Simulation summary

## tetragonal LaVO4 in I41/amd, (110) surface, 7.9 Å film
DFT (LDA) results
ionization potential: 7.32 eV

## disilicon dinitride oxide in No. 36, point defect Ga_Si, on 1 of 12 sublattice sites
DFT-PBE results
net spin moment of the cell: 0.907 μB
largest spin moment on one atom: 0.112 μB

## PbWS4 in No. 88, (0 0 1)-oriented surface, thickness t = 7.8 Å
DFT (LDA) results
calculated band gap: 0.83 eV

## alpha-HGaO2, (0 1 0)-oriented surface, thickness t = 7.4 Å
HSE06@PBE results
calculated band gap: 4.33 eV
observed: HGaO2 (α, Pnma): optical gap = 5.27 eV (direct allowed transition, sol-gel dip-coated film on quartz, UV-VIS absorption)

## TaMoS3Se in No. 156, point defect V_Mo (q = 0), 24-atom host supercell
PBE+D3(BJ) results
remark: doubtful
density of states within about 0.4 eV of the Fermi level: 0.705 states/eV per atom

## TeSe5 in No. 1, point defect V_Se (q = 0) (site 1 of 5), Se-rich case, periodic cell with 30 atoms
DFT (LDA) results
remark: doubtful: it includes the strain energy of another functional's geometry
formation energy: 1.10 eV

## SrCaTe2 in No. 123, (1 1 0)-oriented surface, thickness t = 19.4 Å
DFT (r2SCAN) results
surface energy: 0.33 J/m²

## Zr8C3N5 in No. 35
rSCAN results
density of states within about 0.4 eV of the Fermi level: 0.252 states/eV per atom

## polar lithium osmate, (11-20)-oriented surface, thickness t = 7.6 Å
DFT-PBEsol results
surface energy: 1.41 J/m²

## Ga4PAs3 in No. 160, point defect Bi_As (site 1 of 3), on 1 of 12 sublattice sites
HSE06@PBE results
calculated widest gap near the Fermi level: 1.013 eV
calculated gap between filled and empty levels: 1.013 eV
observed: Ga4PAs3 (alloy, F-43m): band gap = 1.72 eV (film, photoluminescence)

## titanium(III) nitride in No. 71, point defect O_i (q = 0), biaxially strained by +1% in the (110) plane, cell of 32 atoms
DFT-PBEsol results
density of states within about 0.4 eV of the Fermi level: 0.416 states/eV per atom

## AlBN2 in No. 8, (0 1 0)-oriented surface, thickness t = 8.1 Å
DFT (LDA) results
remark: doubtful: it includes the strain energy of another functional's geometry
surface energy: 1.93 J/m²

## B2 BeNi, (1 1 0)-oriented surface, thickness t = 9.1 Å
DFT (LDA) results
density of states within about 0.2 eV of the Fermi level: 0.417 states/eV per atom

## Cu2GeSe3 in Cc, (010) surface, 5.9 Å film
DFT (LDA) results
remark: doubtful: it includes the strain energy of another functional's geometry
surface energy: 0.50 J/m²

## LiAsSe2 in C2/m, (110) surface, 10.9 Å film
HSE06+D3(BJ) results
ionization potential: 5.47 eV

## Mo3Al3Si2Ge in No. 5
PET-OMat-S (machine-learned potential) results
bulk modulus: 166 GPa